Crystal, Symmetry, System, Functional, Remark, Result, measured
Na2H4InO4Br, P4/nmm, -, SevenNet-l3i5+D3(BJ) (machine-learned potential), -, formation energy -1.4 eV/atom, -
WZnGa2, I-4m2, -, r2SCAN meta-GGA, without LO-TO splitting, highest zone-center phonon frequency 239 cm-1, -
WY6O12, R-3, pressurized to 4 GPa, HSE06 hybrid DFT, -, theoretical band gap 4.4 eV, -
AgW2Ta, Fm-3m, -, EAM (force field), doubtful: the cell is unstable against strain in DFT, bulk modulus 253 GPa, -
B1 ZnO, -, -, PET-OMat-S (machine-learned potential), -, volume 10 Å³/atom, "ZnO (P63mc): volume = 11.90 Å³/atom (293 K, diffraction)"
C7H5Br2NO2, P-1, uniaxially strained by -3% along [001], r²SCAN+D3(BJ), -, lattice constant a 4.420 Å; lattice constant b 8.677 Å; lattice constant c 11.35 Å; density 2.405 g/cm³; mean distance to the nearest neighbour 1.238 Å; shortest distance from Br to its first shell of neighbours 1.892 Å, "C7H5Br2NO2 (P-1): a = 4.259, b = 8.674, c = 12.083 Å (single crystal, 293 K, single-crystal X-ray diffraction, on the paper's own axes)"
Zn3Hg2Se3Te2, R3m, -, TM, doubtful: it includes the strain energy of another functional's geometry, formation energy -0.3 eV/atom, -
TiSe, P63/mmc, -, r2SCAN meta-GGA, doubtful, mean Fermi velocity 2.477 10⁵ m/s, -
SnBa3Br2, Immm, -, TASK, -, theoretical smallest direct gap 0.781 eV, -
C6F8O4, P-1, +1.5% uniaxial strain along [100], PBEsol+D3(BJ), doubtful, mean electron effective mass 6.19 m_e, -
B-Ta2O5, C2/c, biaxially strained by +1.5% in the (001) plane, HSE06 hybrid DFT, -, "theoretical smallest direct gap 4.714 eV; energy relative to the unstrained cell 4.566 meV/atom; mean in-plane stress, positive in tension 4.274 GPa", "unstrained Ta2O5 (Amm2): band gap = 4.0 eV (powder, diffuse reflectance)"
Ni2Pt2Co3Mn, P-4m2, pressurized to 4 GPa, HSE06 hybrid DFT, -, net magnetic moment 1.5 μB/atom, -
SrFe2S6, P-31m, -, GGA-PBEsol, -, volume 20 Å³/atom, -
Cu4IrTa, F-43m, -, HSE06 hybrid DFT, -, theoretical band gap 0.0 eV, -
lacunar spinel GaNb4S8, -, pressurized to 8 GPa, GFN1-xTB (tight binding), -, density of states within about 0.4 eV of the Fermi level 0.824 states/eV per atom, -
Ni4AgSe8, F-43m, +2.4% uniaxial strain along [111], PET-OMAD-S (machine-learned potential), -, volume 20 Å³/atom, -
Al3Ga5TeSe7, P3m1, pressurized to 6 GPa, HSE06+D3, -, theoretical band gap 0.7 eV, -
Mo3Se4Te2, P-6m2, -, HSEsol, -, theoretical smallest direct gap 1.017 eV, -
RuNa3F7, Cm, -, GGA-PBEsol, -, net magnetic moment 0.2 μB/atom, -
GaPd3, P63/mmc, -, HSE06 hybrid DFT, -, density of states within about 0.2 eV of the Fermi level 0.315 states/eV per atom, -
Au4Ge, I4/m, -, AM05, doubtful: it includes the strain energy of another functional's geometry, formation energy 0.0 eV/atom, -
zircon-type ScPO4, I41/amd, +2.4% uniaxial strain along [100], GGA-PBEsol, -, "hole mass (harmonic mean over directions) 2.445 m_e; energy relative to the unstrained cell 3.994 meV/atom; uniaxial stress, positive in tension 5.303 GPa", -
Cd2Mn, P4/mmm, -, DFT-LDA, not the ground state, density of states within about 0.2 eV of the Fermi level 0.832 states/eV per atom; mean Fermi velocity 4.152 10⁵ m/s; spin polarisation near the Fermi level -47.02 %; largest spin moment on one atom 3.129 μB, -
C6H4BCl3N2Se, C2/m, pressurized to 4.5 GPa, rVV10, -, hole mass (harmonic mean over directions) 1.464 m_e, -